## ZnGeSe3 (R-3, #148)
r²SCAN+D3(BJ) results
a-axis lattice constant: 6.430 Å
lattice parameter c: 18.77 Å
calculated density: 5.557 g/cm3
mean nearest-neighbour distance: 2.407 Å
average distance from Ge to its 6 nearest neighbors: 2.558 Å

## Al2BAs3 (I-4m2, #119), at 8 GPa
r2SCAN results
a-axis lattice constant: 3.670 Å
lattice parameter c: 16.26 Å
calculated density: 4.391 g/cm3
mean nearest-neighbour distance: 2.246 Å
shortest center-to-vertex distance in the As coordination polyhedron: 2.144 Å
longest As–X distance (X = first-shell neighbor): 2.365 Å

## RbScGeCl6 (P312)
r2SCAN results
a-axis lattice constant: 6.740 Å
lattice parameter c: 7.215 Å
calculated density: 2.433 g/cm3
mean nearest-neighbour distance: 2.607 Å
average distance from Cl to its 2 nearest neighbors: 2.580 Å

## CsCO3 (R-3c)
r2SCAN results
a-axis lattice constant: 6.015 Å
calculated density: 2.717 g/cm3
mean nearest-neighbour distance: 1.638 Å

## SrAlSiN3 (P21)
r2SCAN results
a-axis lattice constant: 5.692 Å
unit-cell edge length b: 5.160 Å
lattice parameter c: 5.726 Å
calculated density: 4.185 g/cm3
mean nearest-neighbour distance: 1.904 Å
interaxial angle β in the conventional cell: 119.4 °
experiment: SrAlSiN3 (orthorhombic, Cmc21): density 4.145 g/cm³ (calculated from X-ray cell)

## α-V2O5, +3% uniaxial strain along [010]
r2SCAN results
a-axis lattice constant: 3.498 Å
unit-cell edge length b: 11.87 Å
lattice parameter c: 4.268 Å
calculated density: 3.409 g/cm3
mean nearest-neighbour distance: 1.686 Å
shortest center-to-vertex distance in the V coordination polyhedron: 1.576 Å
experiment: V2O5 (oP14, Pmmn): a = 11.52 Å (on the paper's own axes); unstrained V2O5 (rhombic, Pmmn): density 3.357 g/cm³ (291 K)

## Au3La3SbAs2H3 (R3, #146)
HSE06 results
a-axis lattice constant: 7.657 Å
lattice parameter c: 13.78 Å
calculated density: 9.132 g/cm3
mean nearest-neighbour distance: 2.187 Å

## CuCsS (Cmcm, #63), +2.4% uniaxial strain along [010]
r2SCAN results
a-axis lattice constant: 5.291 Å
unit-cell edge length b: 15.28 Å
lattice parameter c: 5.053 Å
calculated density: 3.715 g/cm3
mean nearest-neighbour distance: 2.641 Å
shortest center-to-vertex distance in the S coordination polyhedron: 2.150 Å

## ordered Mo0.25W0.75 (Immm, #71)
r2SCAN results
a-axis lattice constant: 3.163 Å
unit-cell edge length b: 4.475 Å
lattice parameter c: 8.953 Å
calculated density: 16.96 g/cm3
mean nearest-neighbour distance: 2.740 Å
shortest center-to-vertex distance in the Mo coordination polyhedron: 2.740 Å

## NiPt5 (Amm2, #38)
PBEsol results
a-axis lattice constant: 4.556 Å
unit-cell edge length b: 8.126 Å
lattice parameter c: 4.691 Å
calculated density: 19.78 g/cm3
mean nearest-neighbour distance: 2.695 Å
average distance from Ni to its 12 nearest neighbors: 2.731 Å

## Ni2Re (Cmcm, #63)
r2SCAN results
a-axis lattice constant: 7.584 Å
unit-cell edge length b: 4.425 Å
lattice parameter c: 4.205 Å
calculated density: 14.29 g/cm3
mean nearest-neighbour distance: 2.502 Å

## In2RbKAs2O (Cm, #8)
HSE06 results
a-axis lattice constant: 12.99 Å
unit-cell edge length b: 4.276 Å
lattice parameter c: 8.001 Å
calculated density: 4.531 g/cm3
mean nearest-neighbour distance: 2.525 Å
interaxial angle β in the conventional cell: 121.0 °

## ZnIr3 (P4/mmm, #123)
r2SCAN results
a-axis lattice constant: 2.732 Å
lattice parameter c: 7.522 Å
calculated density: 18.99 g/cm3
mean nearest-neighbour distance: 2.691 Å

## ScBa2O3F (P4/nmm, #129), -0.8% uniaxial strain along [001]
HSE06 results
a-axis lattice constant: 4.142 Å
lattice parameter c: 13.59 Å
calculated density: 5.508 g/cm3
mean nearest-neighbour distance: 2.279 Å
shortest center-to-vertex distance in the O coordination polyhedron: 1.986 Å
longest O–X distance (X = first-shell neighbor): 2.091 Å

## GaCo2Ge (Fm-3m, #225)
r2SCAN results
a-axis lattice constant: 5.734 Å
calculated density: 9.166 g/cm3
mean nearest-neighbour distance: 2.483 Å
shortest center-to-vertex distance in the Co coordination polyhedron: 2.483 Å
longest Co–X distance (X = first-shell neighbor): 2.483 Å

## NiCoZrHf (Amm2, #38)
r2SCAN results
a-axis lattice constant: 4.059 Å
unit-cell edge length b: 3.216 Å
lattice parameter c: 9.806 Å
calculated density: 10.05 g/cm3
mean nearest-neighbour distance: 2.635 Å
shortest center-to-vertex distance in the Zr coordination polyhedron: 2.642 Å

## t-VLaO4
PBEsol results
a-axis lattice constant: 7.428 Å
lattice parameter c: 6.493 Å
calculated density: 4.706 g/cm3
mean nearest-neighbour distance: 1.837 Å
shortest center-to-vertex distance in the V coordination polyhedron: 1.714 Å
longest V–X distance (X = first-shell neighbor): 1.714 Å
experiment: a = 7.457, c = 6.548 Å (powder)

## LiC2O2 (C2/m), -1% biaxial strain in the (010) plane
HSE06 results
a-axis lattice constant: 7.247 Å
unit-cell edge length b: 9.553 Å
lattice parameter c: 3.315 Å
calculated density: 1.883 g/cm3
mean nearest-neighbour distance: 1.384 Å
shortest center-to-vertex distance in the O coordination polyhedron: 1.241 Å
experiment: LiC2O2 (C2/m): a = 7.107, b = 9.563, c = 3.297 Å (295 K, X-ray powder diffraction, on the paper's own axes)

## BiAuOTe (Cmme, #67), at 3 GPa
HSE06 results
a-axis lattice constant: 5.683 Å
unit-cell edge length b: 5.734 Å
lattice parameter c: 10.27 Å
calculated density: 10.91 g/cm3
mean nearest-neighbour distance: 2.500 Å
shortest center-to-vertex distance in the O coordination polyhedron: 2.349 Å

## TeSe2 (R-3m, #166), +1% biaxial strain in the (0001) plane
r²SCAN+D3(BJ) results
a-axis lattice constant: 3.974 Å
lattice parameter c: 18.57 Å
calculated density: 5.601 g/cm3
mean nearest-neighbour distance: 2.822 Å
shortest center-to-vertex distance in the Te coordination polyhedron: 2.822 Å
longest Te–X distance (X = first-shell neighbor): 2.822 Å

## Rh3Y2Ge (R-3m, #166)
r2SCAN results
a-axis lattice constant: 5.572 Å
lattice parameter c: 11.82 Å
calculated density: 8.767 g/cm3
mean nearest-neighbour distance: 2.661 Å
average distance from Rh to its 12 nearest neighbors: 2.895 Å
experiment: a = 5.552, c = 11.82 Å (X-ray diffraction)

## Ge4SnSSe4 (R3m)
r2SCAN results
a-axis lattice constant: 3.936 Å
lattice parameter c: 54.09 Å
calculated density: 5.199 g/cm3
mean nearest-neighbour distance: 2.641 Å
shortest center-to-vertex distance in the Se coordination polyhedron: 2.631 Å
longest Se–X distance (X = first-shell neighbor): 3.173 Å

## FeSr2O2F2 (I4/mmm, #139)
r2SCAN results
a-axis lattice constant: 4.000 Å
lattice parameter c: 12.87 Å
calculated density: 4.855 g/cm3
mean nearest-neighbour distance: 2.273 Å

## CdCaSi (P4/nmm, #129)
r2SCAN results
a-axis lattice constant: 4.372 Å
lattice parameter c: 7.281 Å
calculated density: 4.309 g/cm3
mean nearest-neighbour distance: 2.894 Å
average distance from Si to its 9 nearest neighbors: 2.996 Å

## Zr2Hf3Sc (P-62m, #189)
r2SCAN results
a-axis lattice constant: 5.590 Å
lattice parameter c: 5.080 Å
calculated density: 9.213 g/cm3
mean nearest-neighbour distance: 3.147 Å

## NaAgAl2S4 (I-4)
HSE06 results
a-axis lattice constant: 5.950 Å
lattice parameter c: 9.991 Å
calculated density: 2.939 g/cm3
mean nearest-neighbour distance: 2.358 Å
shortest center-to-vertex distance in the Na coordination polyhedron: 2.704 Å
longest Na–X distance (X = first-shell neighbor): 2.704 Å

## InB3N4 (Cm, #8), -0.5% biaxial strain in the (001) plane
r2SCAN results
a-axis lattice constant: 9.429 Å
unit-cell edge length b: 2.641 Å
lattice parameter c: 5.721 Å
calculated density: 4.888 g/cm3
mean nearest-neighbour distance: 1.564 Å
shortest center-to-vertex distance in the N coordination polyhedron: 1.466 Å

## Zn3Cd4S6Se (R3m, #160)
HSE06 results
a-axis lattice constant: 4.034 Å
lattice parameter c: 70.07 Å
calculated density: 4.627 g/cm3
mean nearest-neighbour distance: 2.446 Å
shortest center-to-vertex distance in the Zn coordination polyhedron: 2.340 Å
longest Zn–X distance (X = first-shell neighbor): 2.457 Å

## thortveitite-type Sc2Ge2O7 (C2/m, #12), -1.5% biaxial strain in the (100) plane
r2SCAN results
a-axis lattice constant: 6.646 Å
unit-cell edge length b: 8.570 Å
lattice parameter c: 4.847 Å
calculated density: 4.269 g/cm3
mean nearest-neighbour distance: 1.800 Å
shortest center-to-vertex distance in the Sc coordination polyhedron: 2.076 Å

## Al4P2AsSb (Pmm2, #25)
PBEsol results
a-axis lattice constant: 4.026 Å
unit-cell edge length b: 8.061 Å
lattice parameter c: 5.683 Å
calculated density: 3.301 g/cm3
mean nearest-neighbour distance: 2.434 Å

## ordered Mg0.8Zn0.2O (I4/mmm, #139)
r2SCAN results
a-axis lattice constant: 2.980 Å
lattice parameter c: 21.06 Å
calculated density: 4.309 g/cm3
mean nearest-neighbour distance: 2.096 Å
shortest center-to-vertex distance in the O coordination polyhedron: 2.087 Å
longest O–X distance (X = first-shell neighbor): 2.136 Å

## YNbN2 (P63/mmc), +3% biaxial strain in the (0001) plane
r2SCAN results
a-axis lattice constant: 3.284 Å
lattice parameter c: 10.91 Å
calculated density: 6.838 g/cm3
mean nearest-neighbour distance: 2.317 Å
shortest center-to-vertex distance in the Nb coordination polyhedron: 2.298 Å
longest Nb–X distance (X = first-shell neighbor): 2.298 Å